DFT results

Experimentally, SnO2 (tetragonal, P42/mnm) has a formation enthalpy of -580.7 kJ/mol (298 K). When α-PbO2-type SnO2 (Pbcn) is calculated with r2SCAN meta-GGA (remark: doubtful: it includes the strain energy of another functional's geometry), the E_form is -1.9 eV atom⁻¹.
When Sr2HfNbO6 (P21/c, monoclinic) is calculated with r2SCAN meta-GGA (remark: doubtful: it includes the strain energy of another functional's geometry), the E_form is -3.4 eV atom⁻¹.
We ran WC on Mg3F2Br4 (I4/mmm, tetragonal) (remark: doubtful: it includes the strain energy of another functional's geometry) and found that its E_form is -2.1 eV atom⁻¹.
We ran DFT-LDA on CdSnBr4 (C2/m, monoclinic) (remark: doubtful: it includes the strain energy of another functional's geometry) and found that its E_form is -1.0 eV atom⁻¹.
We ran PBE+D3(BJ) on a sheet of Ga3Te2Se (Cm) (1 layer) and found that its E_form is -0.3 eV atom⁻¹.
When Au4In4SnSb3 (Amm2, orthorhombic) is calculated with r2SCAN meta-GGA, the E_form is -0.1 eV atom⁻¹.
When Y2AlSnGe2 (C2/m) is calculated with GGA-PBE, the E_form is -0.6 eV atom⁻¹.
When TiPtSi2 (Pmn21, orthorhombic) is calculated with GGA-PBEsol (remark: doubtful: it includes the strain energy of another functional's geometry), the E_form is -0.6 eV atom⁻¹.
We ran SevenNet-0 (machine-learned potential) on ordered Zn0.75Cd0.25O (P-43m, cubic) and found that its E_form is -1.3 eV atom⁻¹.
When a nanosheet of ordered GaSe0.5S0.5 (R3m, rhombohedral) (1-layer-thick film) is calculated with PBE+D3(BJ), the E_form is -0.6 eV atom⁻¹.
We ran GGA-PBEsol on ordered Ta0.5Nb0.5Al3 (C2/m, monoclinic) and found that its E_form is -0.4 eV atom⁻¹.
When Li2RuSb2 (Cmcm, orthorhombic) is calculated with GGA-PBEsol, the E_form is -0.2 eV atom⁻¹.
When TaTiSi2 (Cmmm, orthorhombic) is calculated with GGA-PBE, the E_form is -0.4 eV atom⁻¹.
We ran vdW-DF-cx on ordered Ta0.5Nb0.5N (P-6, hexagonal) (remark: doubtful: it includes the strain energy of another functional's geometry) and found that its E_form is -1.4 eV atom⁻¹.
When YScAl2O6 (Imm2) is calculated with SevenNet-l3i5 (machine-learned potential), the E_form is -3.2 eV atom⁻¹.
When Ta2Se3S (P3m1) is calculated with DFT-LDA (remark: doubtful: it includes the strain energy of another functional's geometry), the E_form is -0.9 eV atom⁻¹.
When TiBiSc2O6 (R3) is calculated with GGA-PBE (remark: doubtful: it includes the strain energy of another functional's geometry), the E_form is -2.7 eV atom⁻¹.
We ran GGA-PBE on MoSi2-type Ti2Zn (remark: doubtful: it includes the strain energy of another functional's geometry) and found that its E_form is -0.1 eV atom⁻¹.
We ran r²SCAN+D3(BJ) on a nanosheet of Sn2GeSe6 and found that its E_form is -0.3 eV atom⁻¹.
Experiment gives AuIn2 (Fm-3m) a formation enthalpy of -18 kcal/mol, or -0.26 eV/atom (298.15 K). When CaF2-type AuIn2 is calculated with DFT-LDA (remark: doubtful: it includes the strain energy of another functional's geometry), the E_form is -0.2 eV atom⁻¹.
When Mg3ZnS3Se (Amm2, orthorhombic) is calculated with GGA-PBEsol (remark: doubtful: it includes the strain energy of another functional's geometry), the E_form is -1.2 eV atom⁻¹.
We ran r2SCAN meta-GGA on Cd3ZnHgSeTe4 (C222, orthorhombic) and found that its E_form is -0.5 eV atom⁻¹.
We ran PET-OMAD-S (machine-learned potential) on Au2CuSn3 (R-3c, rhombohedral) and found that its E_form is -0.2 eV atom⁻¹.
When CaTiO3 (Pnma) is measured, the formation enthalpy is -1661 kJ/mol (298 K, Kubaschewski's thermochemical tables). When CaTiO3 (R-3, rhombohedral) is calculated with DFT-LDA (remark: doubtful: it includes the strain energy of another functional's geometry), the E_form is -3.5 eV atom⁻¹.